First-principles data

DFT-PBE gives NbO8TaY2 (space group C2, monoclinic) an average volume per atom of 12.6 Å^3/atom.
SevenNet-0 (machine-learned potential) gives Fe3Mn (space group P-6m2, hexagonal) an average volume per atom of 10.8 Å^3/atom.
DFT-PBEsol gives Ti2TaNbC4 (space group Cm) an average volume per atom of 10.5 Å^3/atom.
Experiment gives MoO3 (Pnma) a volume of 12.69 Å³/atom (diffraction). vdW-DF2 predicts that ε-MoO3 has an average volume per atom of 13.8 Å^3/atom.